| Formula | Symmetry | System | Theory | Computed band-gap energy [eV] | expt. |
|---|---|---|---|---|---|
| orthorhombic Mg1 O2 Zn1(100) slab | No. 31 | 4.9 Å thick film | DFT-PBEsol | 2.23 | Mg1 O2 Zn1 (alloy, P63mc): band gap 4.5 eV (film) |